According to GGA-PBEsol, a 2D slab of indium monosulfide (InS) (in-plane uniaxial ε = +0.8%, ⊥ shortest lattice translation) has a mean electron mass of 0.24 electron masses.
At the GGA-PBE level, VMo2Si6 (Fmmm) shows a density of states within about 0.2 eV of the Fermi level of 0.356 states/eV per atom.
According to GGA-PBEsol, Ag4PdCuSn2 (Pm) has a density of states within about 0.2 eV of the Fermi level of 0.303 states/eV per atom.
According to rVV10, WMoO6 (P21/m) (biaxial ε∥ = -1%, (001) plane) has a volume of 12.8 Å³ per atom.
According to PET-OMAD-S (machine-learned potential), TiSiC2 (P63mc) (same cell size and shape as HfSiC2) has a bulk modulus of 113 GPa.
According to GGA-PBE, EuZnAlP2 (P21/m) (+0.75% uniaxial strain along [010]) has a computed band gap of 0.00 eV.
At the GGA-PBE level, TaTi3Si2Ge2 (Pmmm) (-1.5% biaxial strain in the (100) plane) (remark: doubtful: the average over energy may be far from the value at the Fermi level itself, and can even change the other way) shows a density of states within about 0.2 eV of the Fermi level of 0.601 states/eV per atom.
According to GGA-PBEsol, Ga2InAlAs4 (P3m1) has a volume of 24.1 Å³ per atom.
According to PBE+D3(BJ), selenium (Se) (P3121) has a volume of 24.4 Å³ per atom. In the lab, it shows a volume of 27.10 Å³/atom (diffraction).
According to HSE06@PBE, PbHgSSe (R3m) (at p = 3 GPa) has a computed smallest direct gap of 1.267 eV.
At the PET-OMAD-S (machine-learned potential) level, CuAl3 (C2/m) shows a volume of 14.7 Å³ per atom.
According to GGA-PBE, LaScAl2O6 (P4/mmm) (at p = 5 GPa) has a volume of 10.1 Å³ per atom.
At the PET-OMat-S (machine-learned potential) level, PbSiGe2 (P-4m2) shows a shear modulus (Hill average) of 24.75 GPa, a Young's modulus (Hill average) of 63.43 GPa, a Poisson's ratio (Hill average) of 0.282, a longitudinal speed of sound in a polycrystal of 3.740 km/s, a transverse speed of sound in a polycrystal of 2.062 km/s and an elastic Debye temperature of 227.7 K.
According to LAK, Ti4NbN5 (C2/m) (ε_biax = +2% in the (010) plane, all other strains zero) has a density of states within about 0.2 eV of the Fermi level of 0.437 states/eV per atom.
At the r²SCAN level, BST50 (BaSrTi2O6) (P4mm) (biaxial ε∥ = -1.6%, (001) plane) shows an energy relative to the unstrained cell of 6.543 meV/atom and a mean in-plane stress, positive in tension of -5.236 GPa.
According to revTPSS, cubic perovskite calcium tin oxide has a mean electron mass of 0.21 electron masses.
At the optB88-vdW level, Ge5SiN8 (I-4) (biaxial ε∥ = -1.5%, (100) plane) shows a computed smallest direct gap of 2.460 eV.
At the GGA-PBEsol level, CaZnO2 (P3m1) (+1% biaxial strain in the (0001) plane) shows a computed band gap of 2.19 eV.
According to r²SCAN, KSrNbSbO6 (F-43m) has a density of 5.312 g/cm³, a mean distance to the nearest neighbour of 2.179 Å, a lattice constant a of 8.178 Å and a mean distance from the Sb site to its 6 nearest neighbours of 2.103 Å.
According to GGA-PBEsol, TmSb (Fm-3m) (remark: without LO-TO splitting) has a top optical phonon of 140 cm⁻¹.
According to rev-vdW-DF2, WSeTe (P-6m2) has a lattice constant a of 3.416 Å, a lattice constant c of 27.22 Å, a density of 9.426 g/cm³, a mean distance to the nearest neighbour of 2.630 Å, a shortest distance from Se to its first shell of neighbours of 2.562 Å and a longest distance from Se to its first shell of neighbours of 2.570 Å.
At the SevenNet-l3i5 (machine-learned potential) level, Pt3Ni5Ge3Si5 (Pm) shows an energy of formation of -0.51 eV per atom.
According to GGA-PBE, ideal beta-cristobalite germania has a volume of 22.0 Å³ per atom. Measurements on GeO2 (P42/mnm) find a volume of 9.22 Å³/atom (diffraction).
At the GGA-PBEsol level, ScNbO4 (P-4m2) (remark: doubtful) shows a mean electron mass of 0.60 electron masses.